O3-NaRhO2
functional: PBE0@PBE
calculated band gap E_g: 3.81 eV
experimental value: band gap = 1.8 eV (298 K, UV-vis diffuse reflectance)

RhCuAl2 in P3m1, on the lattice of AgCuAl2
functional: GGA-PBEsol
avg. NN distance r_NN: 2.556 angstrom
average distance from the Rh site to its 12 nearest neighbors: 2.729 angstrom

NbTiMo2 in Cmmm, #65
functional: GGA-PBE
average volume per atom: 16.4 Å3/atom

hcp Ru
functional: GFN1-xTB (tight binding)
lowest zone-center optical phonon frequency (negative if imaginary): 158.0 cm^-1